Calculated properties

We ran PET-OMAD, Reuss's bound at 300 K, on a structure that the potential relaxed and DFT didn't on chalcopyrite CdSiP2 and found that its K_0 is 79 GPa. When it is measured, the bulk modulus is 97 GPa (chalcopyrite).
When NaCl-type NaI is calculated with revPBE, the longitudinal acoustic velocity (v_L) is 2.56 km/s, the shear wave velocity is 1.46 km/s and the Debye temperature (Θ_D) is 145 K. In the lab, NaI (Fm-3m) shows a longitudinal speed of sound of 2.72 km/s (298 K), a transverse speed of sound of 1.518 km/s (NaCl structure, polycrystal, derived from elastic constants and density, VRH average) and a Debye temperature of 164 K (calorimetric, near 0 K, from T^3 law).
We ran vdW-DF2 on YAB (YAl3(BO3)4) [R32] and found that its ΔE_f is -3.14 eV per atom.
We ran GGA-PBEsol on Na3MoO4Cl [P4/nmm, No. 129] and found that its ΔE_f is -2.04 eV per atom.
We ran optB88-vdW on ICl [P2_1/c, No. 14] and found that its calculated energy gap is 1.49 eV.
We ran BEEF-vdW on FeB-type HfSi and found that its ΔE_f is -0.79 eV per atom. When HfSi (Pnma) is measured, the formation enthalpy is -142.26 kJ/mol.
We ran vdW-DF-cx on Bi6Cu3S10I [Pnma, No. 62] and found that its calculated energy gap is 0.58 eV.
When B2 CsCl (geometry: r2SCAN-rVV10) is calculated with r2SCAN with spin-orbit coupling, by independent particles and with the shift to HSE06's gap, the ion-clamped dielectric constant is 2.83. Experimentally, it has an electronic permittivity of 2.6.
We ran RPBE on corundum-type Mg4Ta2O9 (remark: the highest polar mode's) and found that its zone-center TO phonon frequency is 719 cm⁻¹.
When TbVO4 [I41/amd] is calculated with r²SCAN, the elastic tensor component C66 is 17.2 GPa. As measured, it has a C66 of 13.1 GPa.
When LaPO4 [P2_1/c, No. 14] is calculated with r2SCAN+D4, the elastic tensor component C33 is 194 GPa, the elastic tensor component C44 is 48.1 GPa and the elastic tensor component C66 is 48.2 GPa.
We ran r²SCAN on brownmillerite-type Sr2Co2O5 [Ima2, No. 46] (remark: in its own antiferromagnetic order) and found that its total magnetic moment per atom is 0.00 μB/atom.
We ran r2SCAN+U on braunite (Mn7SiO12) and found that its cell volume per atom is 10.5 A^3/atom. Experiment gives it a volume of 10.33 Å³/atom (diffraction).
When AlSb is calculated with BLYP, the G (polycrystalline average) is 29.3 GPa, the isotropic modulus of elasticity E is 71.4 GPa, the Poisson's ratio (polycrystalline average) is 0.219, the elastic tensor component C11 is 70.6 GPa, the elastic tensor component C12 is 28.3 GPa and the elastic tensor component C13 is 28.3 GPa. As measured, it has a shear modulus of 31.1 GPa (zincblende, isotropic polycrystal average), a Young's modulus of 79.4 GPa (zincblende, isotropic polycrystal average), a Poisson's ratio of 0.268 (isotropic average of measured elastic constants), a C11 of 89.39 GPa (sphalerite, 300 K, ultrasonic wave propagation) and a C12 of 44.27 GPa (single crystal, 300 K).
We ran GGA-PBEsol on sylvanite (AgAuTe4) and found that its ΔE_f is -0.07 eV per atom.
We ran B3LYP on rocksalt EuTe and found that its K_0 is 32 GPa. When EuTe (Fm-3m) is measured, the bulk modulus is 40 GPa.
When Ca2N [R-3m] is calculated with r²SCAN, the G (polycrystalline average) is 16.0 GPa, the isotropic modulus of elasticity E is 41.9 GPa, the Poisson's ratio (polycrystalline average) is 0.309, the elastic tensor component C12 is 29.2 GPa, the elastic tensor component C13 is 5.4 GPa and the elastic tensor component C33 is 58.1 GPa.
We ran PBE+D3 on orthorhombic TmFeO3 and found that its cell volume per atom is 10.9 A^3/atom. When TmFeO3 (Pnma) is measured, the volume is 11.10 Å³/atom (diffraction).
We ran HSE06, corrected for spin-orbit coupling on tellurobismuthite (Bi2Te3) and found that its ΔE_f is -0.17 eV per atom. Experiment gives Bi2Te3 (R-3m) a formation enthalpy of -77.4 kJ/mol, or -0.16 eV/atom (298 K).
We ran r2SCAN+rVV10 on orthorhombic SiS2 [Ibam, No. 72] and found that its cell volume per atom is 24.3 A^3/atom. As measured, it has a volume of 24.65 Å³/atom (diffraction).
When Rh2FeSn [I4/mmm, No. 139] is calculated with r2SCAN+D4, the total magnetic moment per atom is 1.03 μB/atom. Measurements on it find a saturation moment per atom of 0.925 μB (tetragonally distorted Heusler, 4.2 K).
We ran r2SCANh on Bi2I4O13 [P2_12_12_1, No. 19] and found that its calculated energy gap is 4.47 eV.
When epsilon-Cu3Sn [Cmcm] is calculated with GGA-PBEsol, the ΔE_f is -0.01 eV per atom. When Cu3Sn (ε) is measured, the formation enthalpy is -31 kJ/mol (298 K).
When α-SnO [P4/nmm] is calculated with GGA-PBE, the cell volume per atom is 19.0 A^3/atom. When it is measured, the volume is 17.46 Å³/atom (diffraction).
We ran r2SCAN0 on SbSBr [Pnma, No. 62] (geometry: r2SCAN-rVV10) and found that its calculated E_g (direct) is 3.42 eV. When it is measured, the optical gap is 2.2 eV (approximate, light absorption).
When C15 ZrMo2 [Fd-3m, No. 227] is calculated with revPBE, the total magnetic moment per atom is 0.00 μB/atom.
We ran revPBE+D3 on Ba2YbTaO6 [Fm-3m] (remark: in its own antiferromagnetic order) and found that its total magnetic moment per atom is 0.00 μB/atom.
We ran DFT-LDA on Ca4GdO(BO3)3 [Cm, No. 8] and found that its G (polycrystalline average) is 42.2 GPa, its isotropic modulus of elasticity E is 113 GPa, its Poisson's ratio (polycrystalline average) is 0.337, its elastic tensor component C11 is 181 GPa, its elastic tensor component C12 is 76.7 GPa and its elastic tensor component C13 is 94.3 GPa.
When K3Cr2P3S12 [P2_1/c, No. 14] is calculated with GGA-PBE (remark: it relaxed far from the starting structure), the ΔE_f is -0.74 eV per atom.
We ran r²SCAN on γ-CsPbI3 [Pnma, No. 62] and found that its unit-cell parameter a is 9.072 Å, its cell length b is 12.575 Å and its cell parameter along the c axis is 8.562 Å. As measured, it has a = 10.45, b = 4.796, c = 17.76 Å (single crystal, 295 K, single-crystal X-ray diffraction, on the paper's own axes).
When Li2In2GeS6 [Cc] (on the r2SCAN structure) is calculated with HSE06 with spin-orbit coupling, the calculated energy gap is 3.12 eV. Experiment gives it a band gap of 3.45 eV (powder).
We ran GGA-PBE on rocksalt VN [Fm-3m, No. 225] and found that its K_0 is 317 GPa. Experiment gives VN (B1, Fm-3m) a bulk modulus of 268 GPa (film on MgO substrate).